DFT results

| compound | space group | system | lab value | method | remark | result |
|---|---|---|---|---|---|---|
| MnFe5Co2 | Pmmm | - | - | GGA-PBEsol | - | V/N 10.9 Å3/atom |
| Al4BAs5 | I-4m2 | - | - | GFN1-xTB (tight binding) | - | bulk modulus B0 79 GPa |
| CuNiPt2 | P-1 | - | - | GGA-PBEsol | - | lowest zone-center optical phonon frequency (negative if imaginary) 74.90 cm^-1 |
| RuCu4Ni4 | I4/mmm | - | - | SevenNet-l3i5 (machine-learned potential) | - | V/N 11.4 Å3/atom |
| Nb7C2N5 | Immm | (010) in-plane biaxial strain of -2% | - | SCAN+rVV10 | - | calculated bandgap energy 0.00 eV |
| SrBa2As2 | P-3m1 | - | - | r²SCAN | - | electron effective mass m* 0.42 mₑ |
| MgCd5Te6 | P3m1 | in the MgZn5Te6 lattice | - | MN15 | - | calculated bandgap energy 3.21 eV |
| CuFeO2 | C2/m | - | CuFeO2 (R-3m): volume = 11.41 Å³/atom (diffraction) | SevenNet-0 (machine-learned potential) | doubtful | V/N 11.8 Å3/atom |
| TiSeS4 | P2/m | in the ZrSeS4 lattice | - | PBEsol+DMFT | - | largest paramagnetic-state d-shell local moment at long times 0.017 μ_B; largest unscreened (instantaneous) d-shell local moment 1.440 μ_B |
| NaBiS2 | Cmmm | - | NaBiS2 (alloy, Fm-3m): band gap = 1.4 eV (nanostructure, optical absorption) | LAK | - | calculated bandgap energy 1.57 eV |
| Cd4S2SeTe | P3m1 | - | - | MACE-MPA-0 (machine-learned potential) | - | formation energy per atom -0.57 eV/atom |
| Mg2InSbO6 | R3 | - | - | revTPSS | - | electron effective mass m* 0.30 mₑ |
| ZnS | P3m1 | (10-10) in-plane biaxial strain of -2% | unstrained ZnS (cubic, F-43m): band gap = 3.67 eV (298 K) | GGA-PBEsol | - | calculated direct gap Eg,dir 2.129 eV |
| TiSn3S7Te | P3m1 | - | - | rev-vdW-DF2 | - | V/N 23.1 Å3/atom |
| Cs2NaLi2Br5 | P1 | P1 configuration | - | GGA-PBEsol | - | V/N 32.0 Å3/atom |
| Ti4CoAl3 | Cm | (001) in-plane biaxial strain of -0.5% | - | r²SCAN | - | cell length a 10.48 Å; lattice parameter b 3.008 Å; length of lattice vector c 9.082 Å; ρ_calc 4.502 g/cc; average nearest-neighbor distance ⟨dNN⟩ 2.606 Å; shortest Al–X distance (X in the first shell) 2.531 Å |
| Li4Sr4Bi3Sb | I4mm | +0.75% strain applied along the [100] axis | - | GW (G₀W₀@r2SCAN) | - | calculated direct gap Eg,dir 1.489 eV |
| C10O10Re2 | C2/c | - | - | HSE | - | calculated direct gap Eg,dir 3.817 eV |
| Ba2CoPO6 | Fm-3m | without spin polarization | - | TASK | - | electronic density of states near the Fermi level (within about 0.4 eV) 0.592 states/eV per atom |
| InGaSSe | R3m | (0001) in-plane biaxial strain of -0.8% | - | rVV10 | - | energy difference ΔE with respect to the unstrained lattice 0.947 meV per atom; mean in-plane stress σ∥ (positive = tensile) -0.733 GPa |
| mu-Nb6Co7 | - | - | - | r²SCAN | - | electronic density of states near the Fermi level (within about 0.4 eV) 0.997 states/eV per atom; degree of spin polarisation around EF -9.62 %; largest atomic spin magnetic moment 1.872 μ_B |
| WRu2Al6 | Fmmm | - | - | PET-OMat-S (machine-learned potential) | - | lowest zone-center optical phonon frequency (negative if imaginary) 81.63 cm^-1 |
| Ca2UCdO6 | Fm-3m | - | - | SCAN+rVV10 | - | formation energy per atom -2.73 eV/atom |
| GaTaO4 | Cmmm | - | - | LDA (VWN) | - | electron effective mass m* 0.59 mₑ |